orthorhombic ZnPb3O4 (space group No. 38)
functional: PBEsol
theoretical lowest direct bandgap: 0.590 eV

Hf2GeSiO8 (space group P-4m2)
functional: GW (G₀W₀@PBEsol)
theoretical lowest direct bandgap: 5.418 eV

triclinic C6H6B2F2O4 (space group No. 2)
functional: ωB97X
theoretical lowest direct bandgap: 9.095 eV

orthorhombic K3SbO4 (space group No. 44)
functional: PBEsol+D3
theoretical lowest direct bandgap: 2.399 eV

SiN2 (space group Pa-3), +2.4% biaxial strain in the (001) plane
functional: SCAN+rVV10
theoretical lowest direct bandgap: 6.075 eV

α-quartz SiO2, +4.5% shear strain between [0001] and [11-20]
functional: PBEsol
theoretical lowest direct bandgap: 5.955 eV
lab value: unstrained SiO2 (P42/mnm): optical gap 8.75 eV (single crystal, 290 K, optical absorption threshold)

monoclinic ZnGaSiN3 (space group No. 9)
functional: DD-r2SCANH
theoretical lowest direct bandgap: 5.015 eV
optical transition energy (median): 10.69 eV

rhombohedral Ga4Al3NAs6 (space group No. 160), on the lattice of Ga4Al3NP6
functional: HSE06
theoretical lowest direct bandgap: 0.689 eV